Computed values

At the PBEsol level, SrGaSnH in P3m1 shows a bulk modulus of 44 GPa.
According to PBE, alpha-Ca has a volume of 42 Å³/atom. As measured, Ca (Fm-3m) has a volume of 43.93 Å³/atom (298 K, diffraction).
According to B3LYP, ScAlN2 in P4/mmm has a computed band gap of 2.3 eV.
At the PBEsol level, L12 Pt3Sc in Pm-3m (remark: without LO-TO splitting) shows a highest zone-center phonon of 235 cm-1.
According to PET-OMAD-S (machine-learned potential), ScInN2 in R3m has a bulk modulus of 137 GPa.
At the PBEsol level, ZB GaAs (-1.5% (111) biaxial strain) shows a lattice constant a of 5.619 Å, a density of 5.416 g/cm³, a mean distance to the nearest neighbour of 2.428 Å, a shortest distance from Ga to its first shell of neighbours of 2.428 Å, a longest distance from Ga to its first shell of neighbours of 2.448 Å and a strain normal to the (111) plane of 0.651 %. In experiments on unstrained GaAs (cubic, F-43m), the density is 5.32 g/cm³ (298 K). In experiments on unstrained GaAs (zincblende, F-43m), a = 5.653 Å (table headed low temperature).
According to PBEsol, AlBN2 in P-4m2 (under +3% shear between [001] and [100]) has a Poisson's ratio (Hill average) of 0.224, a longitudinal speed of sound in a polycrystal of 12.25 km/s, a transverse speed of sound in a polycrystal of 7.308 km/s and an elastic Debye temperature of 1203 K.
According to PBEsol, vacancy-ordered double perovskite Cs2SnCl6 in Fm-3m has a volume of 31 Å³/atom. In experiments on it, the volume is 30.78 Å³/atom (diffraction).